Calculated properties

When a neutral F vacancy (VF) (site 3 of 4) in a sheet of BaPbSn<sub>2</sub>F<sub>8</sub> (24-atom host supercell) is calculated with DFT (PBE) (remark: doubtful), the ionization potential is 2.98 eV.

When a (010)-oriented Ga<sub>2</sub>Al<sub>2</sub>N<sub>3</sub>As surface (space group Cm, No. 8) (8.4 Å thick layer) is calculated with DFT (PBEsol), the ionization potential is 4.89 eV.

We ran PET-MAD-S 1.6 (machine-learned potential) on vacancy-ordered double perovskite cesium platinum iodide and found that its longitudinal speed of sound in a polycrystal is 1.807 km/s, its transverse speed of sound in a polycrystal is 1.065 km/s and its elastic Debye temperature is 100.7 K.

When a (001)-oriented slab of tin dioxide (thickness of about 8 Å, with substitution of the outermost O by S) is calculated with HSE06+D3(BJ), the electron affinity is 5.51 eV.

We ran optB88-vdW on Se at the Te position (SeTe) (3-fold site) in In<sub>3</sub>Te<sub>4</sub> (space group R-3m, No. 166) (1 of 16 replaced) (remark: doubtful: it includes the strain energy of another functional's geometry) and found that its substitution energy is -0.35 eV.

When Al3BN4 (space group P-43m) is calculated with DFT (PBE) (remark: doubtful: it includes the strain energy of another functional's geometry), the energy of mixing from BN and AlN in the F-43m structure is 217.0 meV/atom.

When a (110)-oriented Heusler VMn<sub>2</sub>Al surface (space group Fm-3m, No. 225) (6.1 Å thick layer) is calculated with r2SCAN meta-GGA (remark: doubtful), the net moment is 1.23 μB per atom.

When a neutral W-on-Mo antisite defect (WMo) (site 1 of 2) in ordered W<sub>0.2</sub>Mo<sub>0.8</sub>C (space group Amm2, No. 38) (30-atom host supercell) is calculated with DFT (PBEsol), the density of states within about 0.4 eV of the Fermi level is 0.203 states/eV per atom.

We ran DFT-LDA on a sheet of tetradymite-type Sb2SeTe2 (space group R-3m) (1 layer) and found that its electron affinity is 4.55 eV.

We ran HSE06+D3(BJ) on a neutral As-on-Al antisite defect (AsAl) (next to 1 As and 3 Bi) in Al<sub>2</sub>AsBi (space group P3m1, No. 156) (36-atom host supercell) and found that its largest spin moment on one atom is 0.002 μB.

We ran r2SCAN meta-GGA on As at the Si position (AsSi) (site 3 of 4) in Ge<sub>2</sub>Si (space group P3m1, No. 156) (1 of 12 replaced) (remark: doubtful: it includes the strain energy of another functional's geometry) and found that its substitution energy is 0.69 eV.

When a neutral Ba vacancy (VBa) in BaHg (space group Pm-3m, No. 221) (Hg-rich case, periodic cell with 32 atoms) is calculated with DFT (PBEsol) (remark: doubtful: it includes the strain energy of another functional's geometry), the defect formation energy is 1.76 eV.

We ran PBE0@PBE on a nanosheet of gallium(II) sulfide (space group R-3m, No. 166) (layer count 2) and found that its ionization potential is 6.79 eV. In experiments on GaS (P63/mmc), the ionisation energy is 6.5 eV (ultraviolet photoemission in ultrahigh vacuum).

We ran vdW-DF-C09 on a (010)-oriented ordered In<sub>0.8</sub>Al<sub>0.2</sub>Sb surface (space group Cm, No. 8) (6.9 Å thick layer) and found that its ionization potential is 4.64 eV.

We ran DFT (PBEsol) on a neutral In vacancy (VIn) in InGaSbBi (space group R3m, No. 160) (28-atom host supercell) and found that its mean outward shift of the defect site's first shell of neighbours is -0.531 Å and its largest shift of a host atom is 0.606 Å.

When a (101)-oriented YTi<sub>2</sub>S<sub>4</sub>I surface (space group P4/mmm, No. 123) (4.1 Å thick layer) is calculated with DFT (PBEsol), the work function is 4.62 eV.

We ran DFT (PBEsol) on the (11-20) surface of BeZn3S3Se (space group P3m1) (7.5 Å film) and found that its calculated band gap is 2.70 eV.

When a neutral Mg vacancy in Mg3ZnO4 (space group Pm-3m) (32-atom cell, from the pure elements) is calculated with DFT (PBEsol) (remark: doubtful: it includes the strain energy of another functional's geometry), the defect formation energy is 7.70 eV.

We ran DFT (PBE) on Ge<sub>2</sub>Ga<sub>2</sub>Te<sub>5</sub> (space group P-3m1, No. 164) and found that its density of states within about 0.4 eV of the Fermi level is 0.441 states/eV per atom.

We ran DFT (PBEsol) on a neutral Pd-on-Se antisite defect (PdSe) (next to 2 Pd and 2 Ta) in a sheet of PdTa<sub>2</sub>Se<sub>5</sub> (32-atom host supercell) and found that its height between the outermost atoms is 4.862 Å, its mean outward shift of the defect site's first shell of neighbours is 0.088 Å and its largest shift of a host atom is 0.183 Å.

We ran DFT (PBEsol) on a (10-11)-oriented nickel subsulfide surface (space group R32, No. 155) (12.2 Å thick layer) and found that its work function is 4.72 eV.

We ran DFT (PBE) on Cd<sub>3</sub>Mg<sub>4</sub>ZnS<sub>5</sub>Se<sub>3</sub> (space group Cm, No. 8) and found that its mean distance from Zn to its 4 nearest neighbours is 2.458 Å and its mean distance from Mg to its 4 nearest neighbours is 2.515 Å.

We ran HSE06 hybrid DFT on a neutral H interstitial (H<sub>i</sub>) in alpha-cristobalite silica (space group P4<sub>1</sub>2<sub>1</sub>2, No. 92) (24-atom host supercell) and found that its calculated widest gap near the Fermi level is 5.383 eV, its calculated gap between filled and empty levels is 5.383 eV, its net spin moment of the cell is 1 μB and its largest spin moment on one atom is 0.385 μB. Experimentally, undoped SiO2 (phase not stated) has a band gap of 9.0 eV (300 K).

We ran LAK on P at the Si position (PSi) (next to 4 Sn) in ordered Sn<sub>0.5</sub>Ge<sub>0.25</sub>Si<sub>0.25</sub> (space group P3m1, No. 156) (1 of 8 replaced) and found that its density of states within about 0.4 eV of the Fermi level is 0.177 states/eV per atom.

When WSeTe (space group R3m) is calculated with PBE0@PBE, the calculated smallest direct gap is 2.595 eV.

When a (11-20)-oriented 9R-zinc sulfide surface (space group R3m, No. 160) (5.8 Å thick layer) is calculated with DFT-LDA, the electron affinity is 3.47 eV. As measured, ZnS (cubic, F-43m) has an electron affinity of 3.9 eV (298 K).

When TiCuAl<sub>3</sub> (space group P3m1, No. 156) is calculated with PET-OMat-S (machine-learned potential), the shear modulus (Hill average) is 46.16 GPa, the Young's modulus (Hill average) is 118.4 GPa, the elastic constant C11 is 148.2 GPa, the elastic constant C12 is 56.44 GPa, the elastic constant C13 is 59.64 GPa and the elastic constant C33 is 171.0 GPa.

When InGaO<sub>3</sub> (space group R3c, No. 161) is calculated with revPBE+D3(BJ), the calculated widest gap near the Fermi level is 1.901 eV and the calculated gap between filled and empty levels is 1.901 eV. As measured, InGaO3 (β-Ga2O3 type, C2/m) has a band gap of 3.3 eV (approximate).

We ran DFT (PBEsol) on the (010) surface of In3GaAs4 (space group Cm) (8.5 Å film) and found that its electron affinity is 4.02 eV.

We ran DFT (PBEsol) on a (11-20)-oriented WC-type molybdenum mononitride surface (12.8 Å thick layer) and found that its work function is 4.37 eV. Experimentally, MoN (phase not stated) has a work function of 5.33 eV (capacitor top electrode material).

We ran DFT (PBEsol) on B at the Si position (BSi) (site 3 of 3) in Si<sub>3</sub>C (space group Imm2, No. 44) (1 of 24 replaced) and found that its density of states within about 0.4 eV of the Fermi level is 0.148 states/eV per atom.

We ran DFT (PBEsol) on a (110)-oriented thorium disilicide surface (space group I4<sub>1</sub>/amd, No. 141) (7.2 Å thick layer) and found that its work function is 3.81 eV.